compound & space group & method & result & measured \\
\hline
C15 Cr$_2$Nb & Fd$\bar{3}$m, cubic & PBE0 & volume 14 Å³/atom & volume = 14.13 Å³/atom (diffraction) \\
marcasite-type FeSe$_2$ & Pnnm, orthorhombic & AM05 & longitudinal speed of sound 6.08 km/s; transverse speed of sound 3.72 km/s; Debye temperature 485 K & Debye temperature = 366 K (calorimetric) \\